First-principles data

* HfZrC in Pmn21, Y substituting for Hf, 1 in 8: PET-MAD-S 1.6 (machine-learned potential) ΔE_sub 1.1 eV
* LaMn2Si2 in I4/mmm, no. 139, As-on-Si substitution (AsSi), 1 in 10: PBE lattice parameter along the a axis 4.004 Å, unit-cell parameter c 10.71 Å, average distance from the impurity site to the 4 nearest atoms 2.421 Å, volumetric strain based on volume per atom 0.338 %
* BiSb3SeTe5 in Cm, no. 8: PET-OMat-S (machine-learned potential) lowest ω_opt(Γ) (< 0 if imaginary) 35.37 cm⁻¹
* Cu2CdGeTe4 in C2, no. 5, P-on-Te substitution (PTe) (site 1 of 2), under +0.75% of biaxial strain in the (110) plane, 1 in 20: PBE (remark: doubtful) ΔE_sub 0.7 eV
* Zr3SSe5 in Cm, no. 8: PET-OMAD-S+D3(BJ) (machine-learned potential) average volume per atom 22 Å³/atom
* Co3NiSi8 in Pm-3m, no. 221: PBEsol electronic density of states near the Fermi level (within about 0.4 eV) 0.267 states/eV per atom
* CsInO2 in P63/mmc, no. 194, (11-20) face, 6.8 Å film: PBEsol electron affinity (EA) 2.1 eV
* CSi3 in P3m1, no. 156, neutral Si monovacancy (VSi) (next to 3 C), 36-atom cell: PBEsol mean radial shift ⟨Δr⟩ of the defect's first neighbours (negative if inward) 0.349 Å, maximum change in position of a host atom 0.455 Å
* NiAs, (10-10) film, about 9 Å thick, with Sb for the outermost As: PBEsol computed band gap 0.0 eV
* rock-salt aluminium nitride: PBEsol lattice parameter along the a axis 4.044 Å, density ρ 4.118 g/cm^3, average nearest-neighbor distance ⟨dNN⟩ 2.022 Å, shortest interatomic distance 2.022 Å [experiment: a = 4.05 Å (rock-salt); AlN (hexagonal, P63mc): density = 3.26 g/cm³ (theoretical)]
* AlBN2, Ge-on-B substitution (GeB) in a sheet, 1 in 8: LDA total spin moment per cell 1 Bohr magnetons, largest local magnetic moment (spin contribution) 0.105 Bohr magnetons
* SnGe3TeSe3 in Pm, neutral Ge-on-Te antisite, 32-atom cell: rVV10 mean radial shift ⟨Δr⟩ of the defect's first neighbours (negative if inward) -0.083 Å, maximum change in position of a host atom 0.308 Å
* MgCd2Hg3S6 in Cm, no. 8: PBEsol effective mass of electrons 0.05 m_0
* Cd3SeTe2 in C2, no. 5, neutral Se monovacancy (VSe), 24-atom cell, from the pure elements: optB88-vdW (remark: doubtful: it includes the strain energy of another functional's geometry) energy of formation 1.8 eV
* TiO2 in P3221: rigid-ion Morse (force field) average volume per atom 19 Å³/atom [experiment: TiO2 (P42/mnm): volume = 10.41 Å³/atom (diffraction)]
* YSc2N3 in P2/m, no. 10, neutral N monovacancy (VN) (site 3 of 4), 24-atom cell: r2SCAN mean radial shift ⟨Δr⟩ of the defect's first neighbours (negative if inward) 0.067 Å, maximum change in position of a host atom 0.121 Å
* W2CoNi in Pmmm, no. 47: PBEsol average volume per atom 13 Å³/atom
* ordered Cd0.6Zn0.4S in Cm, no. 8: HSE06@PBE computed lowest direct bandgap 2.397 eV
* Sc2Ni2Sn in P4/mbm, no. 127, (100) face, 10.5 Å film: LDA average nearest-neighbor distance ⟨dNN⟩ 2.538 Å, separation of the film's two opposite outermost atomic planes 9.005 Å, shortest interatomic distance 2.439 Å
* ordered Hf0.25Zr0.75N in Imm2, no. 44, (100) face, 4.7 Å film: PBEsol electronic density of states near the Fermi level (within about 0.2 eV) 0.660 states/eV per atom
* 1T-hafnium disulphide in P-3m1, no. 164, Br-on-S substitution (BrS), 1 in 18: optB86b-vdW computed widest band gap in the vicinity of the Fermi level 0.994 eV, computed HOMO-LUMO energy gap ΔEHL 0.000 eV [experiment: undoped HfS2 (P-3m1): band gap = 2.0 eV (indirect)]
* ZrCuSiP in P4/nmm, (100) surface, 7.1 Å film: PBEsol average nearest-neighbor distance ⟨dNN⟩ 2.412 Å, separation of the film's two opposite outermost atomic planes 5.612 Å, shortest interatomic distance 2.250 Å
* chalcopyrite magnesium silicon nitride in I-42d, no. 122, (110) face, 4.9 Å film: PBE0@PBE electron affinity (EA) 2.3 eV
* InAl2PAs2 in I-4m2, no. 119: PET-MAD-S 1.6 (machine-learned potential) (remark: without LO-TO splitting) highest phonon wavenumber at q = 0 (without LO–TO splitting) 402 cm⁻¹
* Pb3Hf2TiO9 in Cm: PBE (remark: doubtful) harmonic average of the effective mass of holes over crystal directions 0.737 m_0
* ordered Ge0.25Si0.75O2 in Cmmm, no. 65, neutral Si monovacancy (VSi) (site 2 of 2), 24-atom cell: PBE mean radial shift ⟨Δr⟩ of the defect's first neighbours (negative if inward) 0.114 Å, maximum change in position of a host atom 0.135 Å
* rutile-type iridium dioxide, neutral Ir monovacancy (VIr), 24-atom cell: PBE electronic density of states near the Fermi level (within about 0.4 eV) 0.542 states/eV per atom
* Ga2AlP2Sb in P3m1, neutral Sb-on-Al antisite, 24-atom cell, from the pure elements: PBEsol (remark: doubtful) energy of formation 2.5 eV
* Ge9Si5 in Cm, no. 8, neutral Ge on the Si site (GeSi) (site 2 of 5), 42-atom cell, Ge-rich: PET-OMat-S (machine-learned potential) energy of formation 0.0 eV
* TiNbCN in P4/mmm, no. 123: PBEsol lowest ω_opt(Γ) (< 0 if imaginary) 236.6 cm⁻¹
* zinc chromite in I41/amd, no. 141, F-on-O substitution (FO), 1 in 16: r2SCAN+rVV10 total spin moment per cell 0.970 Bohr magnetons, largest local magnetic moment (spin contribution) 2.680 Bohr magnetons
* Bi3SbS2TeSe3 in Cm, no. 8: r2SCAN+rVV10 ΔE_mix vs. Cm Bi3SbS2Te4 and Cm Bi3SbS2Se4 -10.88 meV per atom